Computed values

Calculations on ordered Hf1.5Zr0.25Ti0.25Pd in I4mm with PBEsol yield a bulk modulus of 145 GPa.
As measured, Sb2Te3 (R-3m) has a volume of 31.24 Å³/atom (diffraction). With MACE-MPA-0+D3(BJ) (machine-learned potential), we obtain for antimony telluride in C2/m a volume of 32.3 Å³/atom.
With r2SCAN+rVV10, we obtain for L12 trinickel silicide a density of states within about 0.2 eV of the Fermi level of 0.542 states/eV per atom, a mean Fermi velocity of 1.584 10⁵ m/s, a Drude plasma energy (mean over directions) of 1.987 eV and a resistivity times mean free path, ρλ (mean over directions) of 22.56 10⁻¹⁶ Ω m².
With GW (G₀W₀@HSE06), we obtain for Sc2InAlN4 in Pm a calculated band gap of 3.09 eV.
With QSGW, we obtain for LiRuF6 in P312 a calculated band gap of 6.70 eV.
With PBEsol, we obtain for ordered Ba2ZnAs1.5P0.5 in Cm a transverse speed of sound in a polycrystal of 1.985 km/s and an elastic Debye temperature of 214.4 K.
Calculations on ThLi2Br6 in P-31m with rVV10 yield a bulk modulus of 17 GPa.
Calculations on V2TiS4Se2 in P-3m1 with PET-OMat-S (machine-learned potential) (remark: doubtful: it includes the strain energy of another functional's geometry) yield a formation energy of -0.93 eV/atom.
Calculations on In2CdGeO6 in R3 with MACE-MPA-0 (machine-learned potential) yield a lowest optical phonon at the zone centre (negative if imaginary) of 92.61 cm⁻¹.
With PBEsol, we obtain for PtPd2MnO6 in Cmmm a net magnetic moment of 0.35 μB/atom.
Calculations on MoHfGe in Pnma with SevenNet-0 (machine-learned potential) yield a volume of 17.4 Å³/atom.
Calculations on Nb3N in R-3c with PBEsol yield a volume of 14.6 Å³/atom.
Experiment gives unstrained PdSe2 (orthorhombic puckered pentagonal layered, Pbca) a highest zone-centre phonon of 271.5 cm⁻¹ (300 K, Raman). With PBEsol, we obtain for 1T-PdSe2 in P-3m1 (+1.5% shear strain between [0001] and [1-100]) (remark: without LO-TO splitting) a highest zone-center phonon frequency of 226 cm-1.
Calculations on SnZn2Te2Se2 in P2 (at 6 GPa) with PBEsol (remark: without LO-TO splitting) yield a highest zone-center phonon frequency of 238 cm-1.
Calculations on Ga3PAs2 in Imm2 with PET-OMAD-S (machine-learned potential) yield a shear modulus (Hill average) of 39.05 GPa, a Young's modulus (Hill average) of 98.60 GPa, a Poisson's ratio (Hill average) of 0.262, a Vickers hardness (empirical estimate) of 5.897 GPa, a longitudinal speed of sound in a polycrystal of 4.947 km/s and a transverse speed of sound in a polycrystal of 2.808 km/s.
Calculations on CsAgTe in P4/nmm with PBEsol yield a volume of 33.9 Å³/atom.